1. Ti2RuBiO6 (R3), 5 GPa: SCAN theoretical band gap Eg 0.00 eV
2. V2ZrHfSi4 (Pmm2), 10 GPa: PBEsol theoretical band gap Eg 0.00 eV
3. MgCo6Ge6 (P6/mmm), +3.6% uniaxial strain along [11-20], other dimensions held: LDA theoretical band gap Eg 0.00 eV
4. HgGeS2, free-standing 2D crystal: PBE theoretical band gap Eg 0.23 eV
5. PtIrW2 (Pmm2): MS2 theoretical band gap Eg 0.00 eV
6. In3AlP2Sb2 (R3m), +1% uniaxial strain along [11-20]: HSE06 (remark: doubtful: the step to a band edge, which was taken from another method's bands, may not hold here) theoretical band gap Eg 0.00 eV
7. rutile TiO2 (P42/mnm): vdW-DF theoretical band gap Eg 1.75 eV [lab value: band gap = 3.03 eV (rutile, bulk)]
8. zinc blende boron phosphide, uniaxial [111] strain of -1.5%: HSE06@PBE theoretical band gap Eg 1.87 eV [lab value: unstrained BP (F-43m): band gap = 2.0 eV (298 K)]
9. TePBr (P-6m2): r2SCAN+rVV10 theoretical band gap Eg 0.00 eV
10. B2 ruthenium aluminide (Pm-3m): rVV10 theoretical band gap Eg 0.00 eV [lab value: band gap = 0 eV (metallic, no gap)]
11. SnSSe (P63mc), -0.8% equibiaxial strain in (0001): B3PW91 theoretical band gap Eg 1.64 eV [lab value: SnSSe (alloy, P-3m1): band gap = 1.59 eV (nanostructure, diffuse reflectance)]
12. sodium orthoantimonate (P-43n), +1% equibiaxial strain in (111): r2SCAN theoretical band gap Eg 2.96 eV